Simulation summary

Crystal, Symmetry, Theory, Volume [Å³/atom], experiment
NbCo2Zn, P4/mmm, r²SCAN, 13, -
KMnHP3O10, P-1, r²SCAN+U, 13, -
Sc₃Fe₇Cu₂, R3̄m, r²SCAN, 14, -
Ba2PrRuO6, C2/m, r²SCAN, 16, -
K3YOs2O9, P-3m1, r²SCAN, 13, -
YbUPo4, Imm2, r²SCAN+rVV10, 33, -
KHgUCl₆, P3̄1c, r²SCAN+rVV10, 35, -
C₁₆H₁₇NO₅S, P1̄, r²SCAN+rVV10, 10, -
Sr2ZnMoN4, Pmmn, r²SCAN, 16, -
KCuZrTe₂Se, Cmcm, r²SCAN+rVV10, 27, -
SrNdAgSe2S, Cmcm, r²SCAN+rVV10, 25, -
C₅H₉N₂O₈Sm, C222₁, r²SCAN+rVV10, 11, "volume 10.86 Å³/atom (293 K, diffraction)"
CaMgSn, P6̄2m, r²SCAN, 27, CaMgSn (Pnma): volume 26.68 Å³/atom (diffraction)
TlAuI₂Br₆, P1̄, r²SCAN+rVV10, 35, -
GdScZn₄, P6/mmm, r²SCAN, 19, -
Zr6PtIn2, P-62m, r²SCAN, 22, -
SrCaCdAsP, Cmc2₁, r²SCAN+rVV10, 25, -
Zr₄MoC₅, R3̄m, r²SCAN, 12, -
Ca₂AmSbO₆, Pc, r²SCAN, 13, -
C₁₁H₉N₅OS, P1̄, r²SCAN+rVV10, 10, -
PbVF₇, P1̄, r²SCAN+rVV10, 13, -
RbLiZrBr₆, P3̄1c, r²SCAN+rVV10, 34, -
Rh2ZnAl, P4/mmm, r²SCAN, 13, -
BaAu5Ga3, Cmcm, r²SCAN, 21, -